crystal, space group, system, method, remark, result, measured
TiVAl, I4mm, -, MACE-MPA-0 (machine-learned potential), -, wavenumber of the lowest-lying optical phonon at the Brillouin zone centre (negative if imaginary) 190.7 cm-1, -
ZrMnGe, P-62m, spins up-up-down, DFT-PBEsol, -, DOS near E_F (about ±0.2 eV) 1.021 states/eV per atom; near-E_F spin polarization -6.58 %; maximum atom-resolved spin moment 2.249 μ_B; energy relative to the ferromagnetically initialized state 48.04 meV per Mn atom, -
cobalt oxide (Co2O3), Ia-3, -, DFT-PBEsol, -, mass density 6.404 g/cm^3; mean NN distance 1.837 Å; lattice parameter a 8.828 Å; average nearest-neighbor distance at the 6-coordinate Co site 1.903 Å, Co2O3 (phase not stated): density = 5.18 g/cm³ (given as specific gravity)
Zn3PbSSe3, Pmm2, +1.5% strain applied along the [010] axis, hybrid DFT (HSE06), -, maximum distance from Zn to its first-shell neighbors 2.712 Å, -
C10H10Cl4N2Pt, C2/m, at 3 GPa, r²SCAN+D3(BJ), -, atomic volume 10.3 Å3/atom, "C10H10Cl4N2Pt (C2/m) at ambient pressure: volume = 11.74 Å³/atom (173 K, diffraction)"
C18H12Br4, P-1, -, PET-MAD-S 1.6+D3(BJ) (machine-learned potential), -, atomic volume 12.7 Å3/atom, -
silver indium telluride (AgInTe2), P3m1, -, DFT-PBEsol, -, DOS near E_F (about ±0.2 eV) 0.177 states/eV per atom; average v_F 2.867 10⁵ m/s, -
Pt-Co-In compound PtCo4In, P-6m2, -, DFT (r2SCAN), doubtful: it includes the strain energy of another functional's geometry, ΔH_f 0.23 eV atom⁻¹, -
lanthanum lutetium aluminum oxide (LaLuAl2O6), P4/mmm, under 3 GPa, vdW-DF2, -, atomic volume 10.9 Å3/atom, -
calcium copper iron germanide (CaCuFeGe2), I-4m2, "+2.4% biaxial strain parallel to (001), zero out-of-plane strain", SevenNet-l3i5 (machine-learned potential), not the ground state, energy relative to the unstrained structure 9.096 meV per atom; mean in-plane normal stress in the tension-positive convention 3.322 GPa, -
ordered Al0.5Ga0.5P0.75As0.25, P3m1, -, PBEsol+D3(BJ), -, calculated VBM–CBM gap 1.30 eV, -
Cs2I3BrF2, I4mm, -, DFT (r2SCAN), -, calculated VBM–CBM gap 1.75 eV, -
barium lanthanum iridium oxide (Ba2LaIrO6), C2/m, +0.5% isotropic strain within the (001) plane, DFT (r2SCAN), -, magnetic moment per atom 0.20 Bohr magnetons per atom, -
V6AgAu, Pm-3, -, DFT-PBEsol, -, atomic volume 13.9 Å3/atom, -
Cu3AlPt2TaTi, Pmm2, -1% isotropic strain within the (001) plane, EAM (force field), doubtful: it relaxed to a cell whose proportions differ from the given one's by over 8%, energy relative to the unstrained structure 1.229 meV per atom; mean in-plane normal stress in the tension-positive convention -1.415 GPa, -
Sc-Pd-Ga compound Sc3Pd2Ga4, P-6, -, rev-vdW-DF2, -, atomic volume 17.5 Å3/atom, -